1. AlCuMg14 (P-6m2, #187), neutral antisite Al on the Mg sublattice (next to 1 Al, 1 Cu and 10 Mg), 48-atom cell, from the pure elements: SG4 (remark: doubtful: it includes the strain energy of another functional's geometry) formation energy 0.12 eV
2. In6NAs5 (Cm), neutral As vacancy (site 2 of 3), 36-atom cell, from the pure elements: MS1 (remark: doubtful: it includes the strain energy of another functional's geometry) formation energy 1.88 eV
3. Al2RhTa (P4/mmm, #123), W substituting for Ta, 1 in 8: HSE06 electronic density of states near the Fermi level (within about 0.4 eV) 0.255 states/eV per atom
4. Br3ClCs2Hg (Immm, #71), neutral interstitial Hg, 35-atom cell: r²SCAN greatest distance moved by any host atom 0.344 Å
5. BaNb2O6 (Pbam, #55), (1 0 0) slab, 12.1 Å film: PBEsol calculated E_gap 2.27 eV [observed: bulk BaNb2O6 (C2221): band gap 3.84 eV (powder, diffuse reflectance)]
6. Y2Zr2O7 (C2/m), (010) surface, 4.7 Å film: r2SCAN+D3(BJ)-ATM surface energy γ 1.46 J/m2
7. Ti4C3O (Cmmm): PBEsol electronic density of states near the Fermi level (within about 0.4 eV) 0.317 states/eV per atom
8. AgS8V4 (I-4m2, #119), (0 0 1) slab, 4.8 Å film: r2SCAN+D3(BJ) electronic density of states near the Fermi level (within about 0.2 eV) 0.564 states/eV per atom, spin polarization around the Fermi energy 100 %, max. atomic spin moment ms 1.350 μ_B